Calculated properties

According to HSE06 hybrid DFT, Al2PSb (space group P-4m2, no. 115) (uniaxially strained by +1.2% along [100]) has a computed Eg of 1.17 eV. At the DFT (PBEsol) level, CoMnAs (space group P4/nmm, no. 129) ((001) in-plane biaxial strain of +1%) shows an εzz (z normal to the (001) plane) of -0.573 %. According to r2SCAN meta-GGA, K2GeF6 (space group P-3m1, no. 164) (uniaxially strained by +0.5% along [0001]) has a volume per atom of 14.0 Å³ per atom. Experiment gives unstrained K2GeF6 (P-3m1) a volume of 14.13 Å³/atom (diffraction). At the r2SCAN meta-GGA level, Mn2SrBaO6 (space group P-6m2, no. 187) (remark: not the ground state) shows an a-axis lattice constant of 5.589 Å, a lattice parameter c of 4.860 Å, a volumetric mass density of 5.443 g/cc, a mean nearest-neighbour (NN) spacing of 2.081 Å, a minimum first-shell coordination distance d_min of Mn of 1.900 Å and a longest Mn–neighbour distance in the first coordination sphere of 1.903 Å. At the r2SCAN+rVV10 level, Cu3Au-type Ir3Nb shows a volume per atom of 14.9 Å³ per atom. Experiment gives it a volume of 14.72 Å³/atom (diffraction). According to PBE+D3(BJ), In3Sb3SeTe8 (space group Cm, no. 8) ((001) in-plane biaxial strain of -1.6%) has a strain energy per atom of 3.105 meV atom⁻¹ and a direction-averaged in-plane stress σip (positive for tension) of -1.030 GPa. At the PET-OMat-S (machine-learned potential) level, TiSiC2 (space group P3m1, no. 156) shows a lowest q = 0 optical phonon frequency ν_opt (minus sign if imaginary) of 66.03 cm-1. According to DFT (PBE), CaHfAl5Sb5 (space group Cm) (+0.5% biaxial strain in the (010) plane) has a density of states N(E) averaged over approximately EF ± 0.4 eV of 0.423 states/eV per atom.